As measured, S2Sb2Se (alloy, Pnma) has a band gap of 1.42 eV (film, optical transmission). S-site As (3-fold site) in monoclinic S$_{2}$Sb$_{2}$Se (C2/m, #12) (site fraction 1/12) was studied in HSE06+D3(BJ), where its calculated max. energy gap near E$_{F}$ equals 1.172 eV and its calculated occupied-unoccupied gap equals 0.000 eV.

Within DFT (PBEsol), the (001) surface of Fe6AlSi5 (Immm) (5.8 Å film) is found to have a mean nearest-neighbour (NN) spacing of 2.375 angstrom, a film thickness (nucleus to nucleus) of 4.107 angstrom and a shortest interatomic distance of 2.353 angstrom.